r2SCAN+U predicts that WBO4 (space group I41/amd, No. 141) (temperature: 300) has a four-phonon contribution to the total scattering rate of heat-carrying phonons at room temperature (BTE, r2SCAN+U) of 3.0 % and a thermal-conductivity-weighted median phonon mean free path Λ_50 at room temperature (Boltzmann transport, r2SCAN with Hubbard U) of 145.4 nm.
PBEsol with the gap of HSE06, with independent particles gives Sr3PbMg2Mo2O12 (space group P42/n) (gap: HSE06, wavelength: 248, period: 100, width: 30, height: 150) a 248 nm refractive index (RI) of the film of 1.86 and a film extinction coefficient at 248 nm of 1.38.
r²SCAN predicts that TaZrCN (space group P4/mmm, No. 123) has a volume of 11.6 Å3/atom.
r²SCAN predicts that TiBe3N3 (space group P63/mmc, No. 194) has a crystal density of 3.64 g cm⁻³, a decomposition energy (negative if stable) of 84 meV/atom and a DOS at E_F of 0.16 per eV per atom.
LDA predicts that BeAu2 (space group I4/mmm, No. 139) has a crystal density of 16.35 g cm⁻³, a decomposition energy (negative if stable) of -10 meV/atom and a DOS at E_F of 0.24 per eV per atom.
r²SCAN gives Zr8C3O2 (space group C2/m, No. 12) an electron-phonon resistivity at 300 K of 90.2 micro-ohm cm.
linear response in r2SCAN gives Na2Pt3Pb5 (space group Cmc21) a λ of 0.74.
r²SCAN gives RuNaO3 (space group Cmcm, No. 63) a magnetic moment of 0.00 μ_B/atom.
revTPSS gives Fe2Mn2CrVGe2 (space group R3m, No. 160) a volume of 11.2 Å3/atom.
HSE gives Be2ZnTe3 (space group Cc, No. 9) a computed E_gap of 2.77 eV.
AMSET without the carriers' screening of phonons (r2SCAN's bands fitted to HSE06's, with spin-orbit coupling) predicts that chalcopyrite silver aluminum telluride (temperature: 600, bands: hse06, carriers: holes, doping: 19) has a thermoelectric power from AMSET for 10¹⁹ holes/cm³ at 600 K of 356 μV K⁻¹, a maximum p-type power factor at 600 K from AMSET of 16.0 μW/(cm K²), an AMSET best-axis power factor S²σ at optimal hole doping at 600 K of 16.8 μW/(cm K²), an AMSET p-type PF_best/PF_worst at 600 K and the optimal doping for the best axis of 1.2 and a peak p-type ZT at 600 K with an assumed lattice thermal conductivity of 0.53.
rev-vdW-DF2 gives Sn2Cd2Sb3 (space group R-3m, No. 166) a magnetic moment of 0.00 μ_B/atom.
r2SCAN+rVV10 predicts that ZnSb2 (space group P41212, No. 92) (temperature: 300) has a largest principal value of the r2SCAN BTE lattice thermal conductivity tensor at room temperature of 6.89 W/m-K, an isotopically pure average lattice thermal conductivity at room temperature (r2SCAN, BTE) of 6.37 W/m-K, a fractional four-phonon contribution to the inverse lifetime of heat-carrying phonons at room temperature from Boltzmann transport theory at the r2SCAN level of 8.8 %, a phonon mean free path at which the normalized cumulative κ_L reaches 0.5 (BTE with r2SCAN, T = 300 K) of 191.3 nm, a κ_L along a at room temperature (BTE, r2SCAN) of 6.89 W/m-K and a lattice thermal conductivity along the b axis at room temperature (BTE, r2SCAN) of 6.89 W/m-K.
r²SCAN gives Cu5S2Cl3 (space group C2, No. 5) a difference in reflectivity between polarization directions at a wavelength of 555 nm of 4 points.
HSE06 (with r2SCAN's spin-orbit coupling added) predicts that Sn2Zn4SeS3Cl8 (space group P2/c, No. 13) (gap: HSE06, wavelength: 589, thickness: 500) has a computed band-gap energy (incl. SOC) of 2.30 eV and a computed E_g^dir − E_g (with SOC) of 0.31 eV.
In experiments on W0.5Mo0.5SeS (alloy, P63/mmc), the optical gap is 1.74 eV (nanostructure, UV-Vis absorbance). HSE predicts that ordered W0.5Mo0.5SeS (space group P-6m2, No. 187) has a computed smallest direct gap of 1.46 eV.
an independent-particle absorption spectrum (r2SCAN+rVV10, shifted to HSE06's gap) gives Ga3CsS5 (space group P21/c, No. 14) a photon energy at which the absorption coefficient reaches 1 μm⁻¹ of 4.23 eV, a static birefringence Δn (IPA) of 0.056, a polarization anisotropy of the absorption onset of 0.16 eV, an independent-particle refractive index in the long-wavelength limit of 2.13, an independent-particle electronic dielectric constant of 4.56 and a computed blueshift of the optical absorption onset from the electronic band gap of 0.21 eV.
r²SCAN predicts that the (105) surface of AlRe2 (space group I4/mmm, No. 139) has a surface energy σ of 3.09 J/m^2.
r2SCAN+rVV10 predicts that PbS2 (lead(IV) sulfide) (space group P-3m1, No. 164) has a crystal density of 6.18 g cm⁻³, a decomposition energy (negative if stable) of 359 meV/atom and a cohesive energy (E_coh) of 3.17 eV atom⁻¹.
vdW-DF3-opt2 gives Tc2SnO8 (space group P-3, No. 147) a magnetic moment of 0.00 μ_B/atom.
r²SCAN predicts that the (211) surface of Mg4P6ON12 (space group I-43m) (remark: may be polar) has a surface energy σ of 2.25 J/m^2.
r²SCAN gives AlSr2SiBO7 (space group P21, No. 4) an ε_s of 7.8.
Boltzmann equation in PET-MAD, on a structure that the potential relaxed and DFT didn't predicts that RbNaMgCl4 (space group Pnma) (temperature: 300) has a direction-averaged lattice thermal conductivity at room temperature from the phonon BTE with a machine-learning interatomic potential of 0.60 W/m-K, a lattice thermal conductivity along the most conductive direction at room temperature from the Boltzmann transport equation with a machine-learned potential of 0.71 W/m-K, a lowest principal lattice thermal conductivity (LTC) at room temperature from a phonon BTE calculation with a machine learning potential (MLP) of 0.55 W/m-K, a max/min LTC anisotropy at room temperature (MLIP-BTE) of 1.30, a mean phonon thermal conductivity κ_ph at room temperature for isotopically pure material (Boltzmann transport, machine-learned force field) of 0.61 W/m-K and an average phonon linewidth-to-frequency ratio at room temperature from the Boltzmann transport equation with a machine-learned interatomic potential of 7.48 %.
HSE gives CuB3SeS3 (space group Immm, No. 71) a computed smallest direct gap of 1.87 eV.